First-principles data

tungsten molybdenum nitride (W2MoN3) [Immm] by MACE-MPA-0 (machine-learned potential) => atomic volume 11 Å3/atom
δ-TiH2 [Fm-3m] by PBE => atomic volume 7 Å3/atom [expt.: volume = 7.42 Å³/atom (diffraction)]